Mn7Si12 [I4122] by DFT-r2SCAN → theoretical energy band gap 0.11 eV
Mn7SiSb2 [I4mm, tetragonal] by DFT-r2SCAN → mass density 6.67 g/cc, E_hull (compound itself excluded from the hull) 30 meV/atom, cohesive energy per atom 3.42 eV/atom, density of states at the Fermi level 0.43 per eV per atom
(N2O)(SO2F2)2 [P1, triclinic] by r²SCAN+rVV10 → bulk modulus B 10 GPa
NbV3O10 [P-4m2, tetragonal] by r²SCAN+rVV10 → mass density 3.75 g/cc, E_hull (compound itself excluded from the hull) 98 meV/atom, cohesive energy per atom 6.10 eV/atom
Ta2RuAu(001) surface [P4/nmm, tetragonal] by DFT-r2SCAN → non-dissociative H2O adsorption energy with the r2SCAN functional -0.24 eV
VAs2 [C2/m] by DFT-r2SCAN → formation energy per atom -0.43 eV/atom
AcCuTe2 [R-3m, rhombohedral] by r²SCAN+rVV10 → formation energy per atom -0.92 eV/atom
Zn4Be3Si3O13 [P-43n, cubic] by DFT-r2SCAN → bulk modulus B 145 GPa
BaTb2O4 [P2_1/m, monoclinic] by DFT-r2SCAN → bulk modulus B 122 GPa
DyYGaAlO6 [P-1, triclinic] by DFT-r2SCAN → mass density 6.98 g/cc, E_hull (compound itself excluded from the hull) 21 meV/atom
SrSnAs2 [P21/c] by DFT-r2SCAN → formation energy per atom -0.67 eV/atom
Sc(SH)S [R3m] by DFT-r2SCAN → net spin moment 0.00 Bohr magnetons per atom
BiPtTe(0001) surface [P3m1, trigonal] by BEEF-vdW, on RPBE's structures → H adsorption energy (BEEF-vdW) 0.56 eV, CO adsorption energy (BEEF-vdW) -0.08 eV, difference in adsorption energies (H minus CO) at the BEEF-vdW level 0.64 eV
Cu6SnO8 [Fm-3m, cubic] by r²SCAN+U+rVV10 → mass density 5.46 g/cc, E_hull (compound itself excluded from the hull) 77 meV/atom
Nb3Au2(110) surface [I4/mmm, tetragonal] by r²SCAN+rVV10 → vacuum work function 4.76 eV
Mg3SbN [Pm-3m], start: r²SCAN by GW (G0W0 from r²SCAN) → theoretical energy band gap 1.76 eV; vs experimental value: Mg3SbN (Pm-3m): smallest direct gap = 1.3 eV (film, 295 K, optical absorption onset)